Mg3CdS4 (P-43m) by r2SCAN+rVV10 → equilibrium crystal shape (ECS) elongation 1, degree of flatness of the equilibrium particle shape 1, percentage of total facet area from the dominant form in the equilibrium morphology 100 %, average surface energy of the equilibrium crystal shape 0.73 J/m2, formation energy of a 5 nm nanoparticle -1.287 eV per atom, Wadell sphericity of the Wulff polyhedron 0.905
In31SbO48 (No. 146) by r2SCANh → E_f -1.80 eV per atom
Li3As (No. 194) by r2SCAN → volume per atom 15.9 A^3/atom; vs experimental value: volume 16.27 Å³/atom (diffraction)
KBi2CuS4 (Cmc21) by HSE06 with spin-orbit coupling → difference between the direct and fundamental band gaps (HSE06+SOC) 0.00 eV, HSE06 band gap reduction due to spin-orbit coupling 0.78 eV
Al5Cu2Y (No. 71) by r2SCAN → E_f -0.38 eV per atom
MoRu3 (P-6m2), dilute Al solute by r2SCAN → enthalpy of solution of Al -1.00 eV, Al solution enthalpy at saturation 0.64 eV, relaxation volume of the Al solute 0.6 Å^3
Zr7RhSr8O24 (No. 2), (20-1) facet by r2SCAN → surface energy per unit area 1.25 J/m2
wurtzite GaN (P63mc), (10-10) surface by r2SCAN+rVV10 → EA (semi-local DFT) 3.66 eV, VBM depth below vacuum (semi-local functional) 6.02 eV; vs experimental value: electron affinity 4.06 eV ((10-10) face, scanning tunnelling spectroscopy in vacuum); GaN (P63mc): ionisation energy 7.5 eV (p-type; sum of electron affinity and band gap)
rock-salt MgS (No. 225) by HSE06+D3 → volume per atom 16.7 A^3/atom; vs experimental value: volume 17.61 Å³/atom (diffraction)
ordered K1.5Na0.5Se (No. 11), (100) facet by r2SCAN+rVV10 → surface energy per unit area 0.31 J/m2
Ba3Ir2O9 (R-3m) by r2SCAN → shear modulus of elasticity 55 GPa, E-modulus 140 GPa
Heusler GaVFe2 by r2SCAN → theoretical density 7.93 g/cm3, E_hull (compound itself excluded from the hull) 18 meV/atom, cohesive energy 4.37 eV per atom, N(E_F) 0.35 per eV per atom
Zr4Co3Ni (Im-3m) by r2SCAN → maximum local magnetic moment 1.54 Bohr magnetons, μ_0M_s 0.26 T, magnitude of the spin polarization at the Fermi level 27 %, energy of the lowest non-ferromagnetic order relative to the ferromagnetic state 31 meV per magnetic atom
Au3LaSi2 (No. 63) by r2SCAN+rVV10 → volume per atom 19.1 A^3/atom
Bi2Rh3S2 (No. 12) by r2SCAN+rVV10 → E_f -0.43 eV per atom
Cd3Cs2Te4 (No. 72) by the study of doping limits (r2SCAN+rVV10, against HSE06's band edges) → n-type Fermi-level pinning position below the conduction band edge 0.52 eV, p-type Fermi-level pinning energy above the valence-band maximum 0.29 eV
HfZnF6 (No. 148) by r2SCAN → theoretical density 5.12 g/cm3, E_hull (compound itself excluded from the hull) 10 meV/atom, cohesive energy 5.15 eV per atom
InTi2N (No. 194), Ag at infinite dilution by r2SCAN → enthalpy of solution of Ag -0.18 eV, Ag solution enthalpy at saturation -0.18 eV, relaxation volume of the Ag solute -1.1 Å^3
WGa20Sc11O48 (No. 1) by r2SCAN → theoretical density 5.50 g/cm3, cohesive energy 5.67 eV per atom
V2CrO5 (No. 15) by HSE06 → calculated minimum direct band gap 2.44 eV, theoretical density 4.83 g/cm3, E_hull (compound itself excluded from the hull) -3 meV/atom
Y4Ag3In (R-3m) by r2SCAN → volume per atom 24.6 A^3/atom
V2MgO5 (No. 63) by r2SCAN+U+rVV10 → maximum local magnetic moment 0.70 Bohr magnetons, μ_0M_s 0.00 T, energy of the lowest non-ferromagnetic order relative to the ferromagnetic state -3 meV per magnetic atom
Ga5Ni (No. 140) by r2SCAN → shear modulus of elasticity 52 GPa, E-modulus 130 GPa
RuV2Ge (No. 40), (122) facet by r2SCAN → surface energy per unit area 2.36 J/m2
CaS2C2N2 (No. 15), (100) facet by r2SCAN → VBM depth below vacuum (semi-local functional) 6.80 eV
PtMg2Ba (No. 63) by r2SCAN → compression modulus 38 GPa
La2O2(SO4) (C2/c) by HSE06 → magnetization M 0.00 μB/atom
SnCo3Ti2 (No. 164), (11-20) facet by r2SCAN → surface energy per unit area 2.10 J/m2
AlPdMgLi (No. 216) by r2SCAN → compression modulus 86 GPa
Bi3Ag (No. 44) by r2SCAN+D4 → theoretical density 10.53 g/cm3, E_hull (compound itself excluded from the hull) 172 meV/atom, N(E_F) 0.43 per eV per atom
CdMg2S3 (No. 36) by r2SCAN → theoretical density 3.03 g/cm3, E_hull (compound itself excluded from the hull) 15 meV/atom, cohesive energy 3.60 eV per atom
AlMoFe2 (No. 225) by r2SCAN → average formation energy E_f for a vacancy set 1.61 eV